## CsSmP4O12 (space group P2_1/c)
r²SCAN results
mean atomic volume: 14.0 Å³ per atom

## LaIr2B2 (space group Fddd)
r²SCAN results
mean atomic volume: 15.3 Å³ per atom

## Ba3Sc2O5I2 (space group I4/mmm)
r2SCAN+rVV10 results
mean atomic volume: 21.1 Å³ per atom

## SrCoRuAs2 (space group I-4m2)
r²SCAN results
mean atomic volume: 19.1 Å³ per atom

## CuSeS (space group P2/m)
r²SCAN results
mean atomic volume: 18.1 Å³ per atom

## Ba6SnTe3I2 (space group C2/m)
r2SCAN+rVV10 results
mean atomic volume: 44.2 Å³ per atom

## Y2Pd3PtGe4 (space group P-4m2)
r²SCAN results
mean atomic volume: 18.3 Å³ per atom

## CaSn2GeTe4 (space group P2/m)
r2SCAN+rVV10 results
mean atomic volume: 30.7 Å³ per atom

## La2Y3Sn2 (space group C2/m)
r²SCAN results
mean atomic volume: 33.2 Å³ per atom

## HfPd8In2 (space group C2/m)
r²SCAN results
mean atomic volume: 16.2 Å³ per atom

## lithium hexafluorozirconate (space group C2/c)
r²SCAN results
mean atomic volume: 10.2 Å³ per atom
experiment: Li2ZrF6 (P-31m): volume = 11.12 Å³/atom (diffraction)

## Li2UNbO6 (space group P2_1/c)
r2SCAN+U results
mean atomic volume: 11.7 Å³ per atom